{"compound": "ordered Ta1.5Nb0.5O5", "space_group": "Cm, No. 8", "method": "PBE0+D3(BJ)-ATM", "remark": "doubtful: it includes the strain energy of another functional's geometry", "ΔH_mix relative to Ta2O5 (Cmmm) and Nb2O5 (Cmmm) [meV per atom]": -0.278}
{"compound": "Ni3Fe2", "system": "(100)-oriented slab, roughly 7 Å in thickness, a {211} face of the cubic parent, outermost iron substituted with manganese", "method": "PBE", "magnetization M [Bohr magnetons per atom]": 1.72}
{"compound": "(11-20)-oriented MoHfN2 surface", "space_group": "P-6m2, No. 187", "system": "t_film = 6.0 Å", "method": "BLYP", "work function [eV]": 3.31}
{"compound": "(010)-oriented ordered Sn0.5Ge0.5O2 surface", "space_group": "Cmmm, No. 65", "system": "t_film = 9.8 Å", "method": "PBEsol", "ionization energy [eV]": 7.19}
{"compound": "ordered ZnTe0.5Se0.5", "space_group": "Cm, No. 8", "method": "r²SCAN", "harmonic average of the effective mass of holes over crystal directions [mₑ]": 0.250}
{"compound": "(001)-oriented tetragonal scheelite VBiO4 surface", "space_group": "I4_1/a, No. 88", "system": "t_film = 8.7 Å", "method": "r²SCAN", "electron affinity (EA) [eV]": 5.25}
{"compound": "ordered Ta0.5Nb1.5Se8I", "space_group": "I222, No. 23", "method": "MACE-MPA-0 (machine-learned potential)", "heat of formation [eV atom⁻¹]": -0.59}
{"compound": "PtNi5Si3", "space_group": "Amm2, No. 38", "method": "MACE-MPA-0 (machine-learned potential)", "remark": "doubtful: it relaxed to a cell whose proportions differ from the given one's by over 8%", "shear modulus (VRH average) [GPa]": 48.99, "Young's modulus (Voigt–Reuss–Hill average) [GPa]": 135.0, "highest Γ-point phonon frequency of the simulation cell [1/cm]": 393.9, "ΔH_mix relative to Pt2Si (P-62m) and Ni2Si (P-62m) [meV per atom]": 29.40, "VRH Poisson's ratio": 0.377, "polycrystalline longitudinal sound velocity [km s⁻¹]": 5.308}
{"compound": "B2 AgMg", "space_group": "Pm-3m, No. 221", "system": "substitutional indium on the magnesium site, on 1 of 16 sublattice sites", "method": "PBE", "substitutional energy [eV]": 0.32}
{"compound": "ordered Hf0.5Ti0.5Si2", "space_group": "F222, No. 22", "system": "substitutional tungsten on the hafnium site, on 1 of 6 sublattice sites", "method": "PBE", "DOS within ~0.4 eV of E_F [states/eV per atom]": 0.312}
{"compound": "wurtzite InAs", "space_group": "P63mc", "system": "(10-10) surface, 11.3 Å film", "method": "PBE", "ionization energy [eV]": 4.88, "lab value": "InAs (F-43m): ionisation energy = 5.31 eV (photothreshold)"}
{"compound": "SnTi3O8", "space_group": "Immm, No. 71", "method": "PBEsol", "calculated largest spacing between adjacent energy levels near the Fermi level [eV]": 1.730, "calculated energy separation between the highest filled and lowest empty states [eV]": 1.730}
{"compound": "CsCl-type TlCa", "system": "neutral thallium-site vacancy, calculated in a cell of 32 atoms", "method": "r²SCAN", "DOS within ~0.4 eV of E_F [states/eV per atom]": 0.484}
{"compound": "LiC", "space_group": "Immm, No. 71", "system": "substitutional nitrogen on the carbon site, on 1 of 16 sublattice sites", "method": "SCAN", "M_tot per cell [μ_B]": 0.926, "largest atomic spin magnetic moment [μ_B]": 0.088}
{"compound": "TaNb2CN2", "space_group": "Immm", "system": "Hf substituting for Nb, 25% Hf", "method": "PBE", "lattice constant a [Å]": 3.157, "b-axis lattice constant [Å]": 4.440, "c-axis lattice parameter [Å]": 9.551, "average distance from the impurity site to the 6 nearest atoms [Å]": 2.232, "ΔV_atom/V_atom [%]": 1.637}
{"compound": "AlCl3", "system": "substitutional silicon on the aluminum site in a sheet, on 1 of 8 sublattice sites", "method": "WC", "M_tot per cell [μ_B]": 1, "largest atomic spin magnetic moment [μ_B]": 0.445}
{"compound": "ordered Mg0.5Zn0.5Sn0.5Ge0.5O3", "space_group": "R3, No. 146", "method": "rigid-ion Morse (force field)", "elastic Debye temperature θ_D [K]": 534.8}
{"compound": "Cs8BaPbBr12", "space_group": "R-3", "method": "PET-OMat-S (machine-learned potential)", "volume [Å^3/atom]": 46.9}
{"compound": "NbTa2K3O9", "space_group": "P4/mmm, No. 123", "system": "neutral oxygen-site vacancy (site 1 of 4), 30-atom host supercell, chemical potentials taken from the elemental phases", "method": "r²SCAN", "energy of formation [eV]": 6.61}
{"compound": "In2Cu3ScO6", "space_group": "C2/m, No. 12", "method": "PBEsol", "lowest zone-center optical phonon frequency (negative if imaginary) [1/cm]": 53.97}
{"compound": "HfZrCN", "space_group": "P4/mmm", "system": "neutral N vacancy, 32-atom cell", "method": "PBEsol", "average outward breathing displacement of the defect's nearest neighbours [Å]": 0.085, "maximum host-atom displacement [Å]": 0.108}
{"compound": "(001)-oriented B20 NiSi surface", "space_group": "P2_13, No. 198", "system": "t_film = 6.7 Å", "method": "PW91", "work function [eV]": 4.54, "lab value": "NiSi (Pnma): work function = 4.84 eV (approximate value)"}
{"compound": "ordered Ga0.5Al0.5P0.75Sb0.25", "space_group": "R3m, No. 160", "system": "neutral aluminum self-interstitial, 32-atom host supercell, chemical potentials taken from the elemental phases", "method": "LDA", "remark": "doubtful", "energy of formation [eV]": 1.67}
{"compound": "nickeline (NiAs)", "space_group": "P63/mmc", "system": "(11-20) surface, 7.3 Å film", "method": "revPBE", "remark": "doubtful: it includes the strain energy of another functional's geometry", "surface energy per unit area [J/m²]": 0.87}
{"compound": "2H-SnS2", "method": "revPBE+D3(BJ)", "harmonic average of the effective mass of holes over crystal directions [mₑ]": 0.548}
{"compound": "Bi2Te2Se", "space_group": "R3m, No. 160", "system": "2D form, 1 layer thick", "method": "PBE+D3(BJ)", "remark": "doubtful", "ionization energy [eV]": 5.85}
{"compound": "Zr6C2PN", "space_group": "R3", "method": "PBEsol", "DOS within ~0.4 eV of E_F [states/eV per atom]": 0.621}
{"compound": "L10 PtFe", "space_group": "P4/mmm, No. 123", "method": "PBE", "magnetization M [Bohr magnetons per atom]": 1.61, "lab value": "net moment = 1.7 μB/atom"}
{"compound": "Pt3NiGeSi3", "space_group": "Pm, No. 6", "method": "SevenNet-0 (machine-learned potential)", "volume [Å^3/atom]": 14.9}
{"compound": "(11-20)-oriented CuAgCl2 surface", "space_group": "P3m1, No. 156", "system": "t_film = 3.9 Å", "method": "PBE", "ionization energy [eV]": 5.14}
{"compound": "FePd", "space_group": "R-3m", "method": "AM05", "DOS within ~0.2 eV of E_F [states/eV per atom]": 0.953, "average Fermi velocity [10⁵ m/s]": 3.613, "electron spin polarization in an energy window around E_F [%]": -69.59, "largest atomic spin magnetic moment [μ_B]": 2.975, "lab value": "FePd (CuAuI type, P4/mmm): ordered moment = 2.85 μB (for Fe)"}
{"compound": "zincospiroffite (Zn2Te3O8)", "system": "(001) facet, t_film = 11.5 Å", "method": "SCAN", "electron affinity (EA) [eV]": 2.48}